Computed values

Task: estimate the DFT (LDA) result for Ga3InP2Sb2 (P-4m2, no. 115).
Answer: formation energy -0.16 eV per atom

Q: What does DFT-PBEsol give for AlLa3Tl2 (C2/m, no. 12) (remark: doubtful: it relaxed to a cell whose proportions differ from the given one's by over 8%)?
A: The density of states within about 0.4 eV of the Fermi level is 0.821 states/eV per atom and the highest zone-centre vibration of the computed cell is 201.1 cm⁻¹.

Task: estimate the DFT-PBEsol result for Mo4Cu (I4/m) (on the lattice of Mo4Ag).
Answer: resistivity from phonons at 300 K (in the basal plane) 57.47 μΩ cm, resistivity from phonons at 300 K (along c) 36.88 μΩ cm, electron-phonon coupling constant λ 0.991 and electrons' mean free path at 300 K 2.336 nm

Q: What does HSEsol give for InPdRhZn (Cmm2, no. 35)?
A: The calculated band gap is 0.00 eV.

Q: What does LAK give for MgCu3B (Pm-3m)?
A: The formation energy is 0.10 eV per atom.

Task: estimate the DFT-HSE06 result for RbNaTeCl6 (P312) (-2.4% uniaxial strain along [1-100]).
Answer: calculated smallest direct gap 3.983 eV

Q: What does DFT-PBEsol give for PbSe5Zn4 (Imm2, no. 44)?
A: The volume is 24.8 Å³ per atom.

Task: estimate the HSE12 result for Ge3Sn (R-3m, no. 166) (+3% strain applied along the [11-20] axis).
Answer: calculated band gap 0.00 eV

Q: What does DFT-r2SCAN give for C3MoNbW (Cm, no. 8)?
A: The density of states within about 0.2 eV of the Fermi level is 0.470 states/eV per atom, the Drude plasma energy (mean over directions) is 4.168 eV and the resistivity times mean free path, ρλ (mean over directions) is 12.20 10⁻¹⁶ Ω m².

Task: estimate the HISS+SOC result for Au5Ta (C2/m, no. 12) (pressure: 3 GPa).
Answer: volume 17.0 Å³ per atom

Task: estimate the DFT (LDA) result for CdCl2F2Rb2 (I4/mmm, no. 139) (pressure: 1.5 GPa).
Answer: calculated band gap 3.56 eV

Task: estimate the DFT-HSE06 result for Al2MoW (Pmmm, no. 47).
Answer: density of states within about 0.2 eV of the Fermi level 0.421 states/eV per atom

Q: What does r2SCAN+rVV10 give for aluminum nitride (AlN) (P42/mnm, no. 136) (pressure: 12 GPa)?
A: The volume is 10.2 Å³ per atom.
Measurements on AlN (P63mc) at ambient pressure find a volume of 10.43 Å³/atom (diffraction).

Task: estimate the HISS result for I2Lu2Pb (R-3m, no. 166) (-1.5% (0001) biaxial strain).
Answer: calculated band gap 0.38 eV

Task: estimate the PET-MAD-S 1.6 (machine-learned potential) result for Pd2V (Immm, no. 71) (-0.8% strain applied along the [001] axis).
Answer: volume 14.0 Å³ per atom
In the lab, unstrained Pd2V (Immm) shows a volume of 14.18 Å³/atom (diffraction).

Q: What does PET-OMAD-S (machine-learned potential) give for SrPd2As2 (Fmmm)?
A: The bulk modulus is 85 GPa.

Task: estimate the r2SCAN+D3(BJ)-ATM result for Ag2GaSnSr (C2, no. 5).
Answer: volume 23.2 Å³ per atom

Q: What does DD-RSH-CAM give for gamma-indium monoselenide (-1% strain applied along the [1-100] axis)?
A: The calculated smallest direct gap is 1.560 eV.
In experiments on unstrained InSe (rhombohedral, R3m), the smallest direct gap is 1.35 eV.

Q: What does HISS+SOC give for O6PbSSr (P312, no. 149) (remark: without LO-TO splitting)?
A: The highest zone-center phonon frequency is 797 cm⁻¹.

Q: What does MS-B86bl give for SrPbCdO2ICl (Cm)?
A: The hole mass (harmonic mean over directions) is 1.244 m_e.

Q: What does PBEsol+DMFT give for Co2PdPt5 (I4/mmm, no. 139) (+2.4% [001] uniaxial strain, lateral dimensions fixed)?
A: The largest lasting moment of a d shell in the paramagnet is 1.794 μB, the largest instantaneous moment of a d shell is 1.991 μB and the mass enhancement of the quasiparticles is 4.164.

Task: estimate the rSCAN result for CaMg2Bi2 (P-3m1) (+1.5% biaxial strain in the (0001) plane).
Answer: calculated band gap 0.85 eV

Q: What does DFT-PBEsol give for CSiTa2 (P63/mmc, no. 194)?
A: The density of states within about 0.2 eV of the Fermi level is 0.322 states/eV per atom, the shear modulus (Hill average) is 125.3 GPa, the Young's modulus (Hill average) is 319.8 GPa, the elastic constant C11 is 342.3 GPa, the elastic constant C12 is 151.3 GPa and the elastic constant C13 is 200.2 GPa.

Q: What does BEEF-vdW give for NaLa2TaO6 (P21/c) (+2.25% shear strain between [010] and [100])?
A: The energy relative to the unstrained cell is 1.156 meV/atom and the shear stress is 1.141 GPa.